Computed values

We ran r2SCAN+rVV10 on Cu2ThN2 in I4_1/amd, no. 141 (spin polarisation off) and found that its bulk modulus is 161 GPa.
When PdSbTe in P213 is calculated with r2SCAN, the density is 8.18 g/cm³, the energy above competing phases is -34 meV/atom, the cohesive energy is 3.35 eV/atom and the states at Fermi level is 0.44 per eV per atom.
We ran HSE06 on NbTl3Po4 in I-43m and found that its theoretical least direct gap is 1.50 eV.
When NaAgS in C2/m, no. 12 is calculated with r2SCAN+rVV10, the volume is 20.6 Å³ per atom.
We ran PBEsol, Reuss's bound at 300 K on LuScO3 in Pnma, no. 62 and found that its Reuss bulk modulus at 300 K by PBEsol is 166.9 GPa.
When Cs2LiScI6 in Fm-3m, no. 225 is calculated with r2SCAN, the formation energy is -1.59 eV per atom.
When bridgmanite (MgSiO3) in Pnma is calculated with r2SCAN, the shear modulus is 177 GPa and the Young's modulus is 432 GPa. In the lab, MgSiO3 (Pnma) shows a shear modulus of 184.2 GPa (perovskite (GdFeO3 type), Hill average). In the lab, MgSiO3 (phase not stated) shows a Young's modulus of 90 GPa (ceramic).
We ran r2SCAN on Fe4NiP in P4/mcc, no. 124 and found that its density is 7.41 g/cm³, its energy above competing phases is 210 meV/atom, its cohesive energy is 4.46 eV/atom and its states at Fermi level is 0.83 per eV per atom.
When NaLiMnO2 in I2_12_12_1, no. 24 is calculated with PBEsol, the formation energy is -1.37 eV per atom.
When BaZrSe3 in Pnma, no. 62 is calculated with r2SCAN+rVV10, the volume is 28.1 Å³ per atom.
When FeCoP in Pnma, no. 62 is calculated with PBE, the magnetic moment is 0.68 μB per atom.
When K2NiPt2Se4 in Fmmm, no. 69 is calculated with r2SCAN+rVV10, the magnetic moment is 0.00 μB per atom.
When CsZnP in P6_3/mmc, no. 194 is calculated with r2SCAN+rVV10, the magnetic moment is 0.00 μB per atom.
When (As4S4)(NH3)2 in C2, no. 5 is calculated with r2SCAN+D4, the volume is 18.4 Å³ per atom.
When LaBi2O4Cl in P4/mmm, no. 123 is calculated with r2SCANh, the theoretical band gap is 2.27 eV. Measurements on LaBi2O4Cl (P21/c) find a band gap of 2.79 eV (powder, optical absorption edge).
We ran r2SCAN+rVV10 on TlYS2 in R-3m and found that its magnetic moment is 0.00 μB per atom.